C<sub>10</sub>H<sub>2</sub>CuF<sub>12</sub>O<sub>4</sub> (#2), 3 GPa by DD-r2SCANH → total magnetic moment per atom 0.03 μ_B/atom
wolframite nickel tungstate by PBEsol+SOC → total magnetic moment per atom 0.33 μ_B/atom
Ba2FePtN (P4/mmm), at 4 GPa by DFT-HSE06 → total magnetic moment per atom 0.00 μ_B/atom
FeCoNi (#62) by DFT-PBEsol → total magnetic moment per atom 1.54 μ_B/atom [experimental value: Fe0.3333Co0.3333Ni0.3333 (alloy, Fm-3m): saturation moment per atom = 1.7 μB (5 K, SQUID magnetometry)]
Mn<sub>2</sub>Fe<sub>2</sub>PtNi<sub>3</sub> (#107) by DFT-r2SCAN (remark: doubtful: it relaxed to a cell whose proportions differ from the given one's by over 8%) → total magnetic moment per atom 2.02 μ_B/atom
Ba4Fe (Pm-3m) by r2SCAN+SOC → total magnetic moment per atom 0.45 μ_B/atom
La<sub>2</sub>CrCo<sub>3</sub>P<sub>4</sub> (#115) by DFT-r2SCAN (remark: doubtful) → total magnetic moment per atom 0.25 μ_B/atom
Co<sub>3</sub>Pt<sub>2</sub> (#164) by BEEF-vdW → total magnetic moment per atom 1.08 μ_B/atom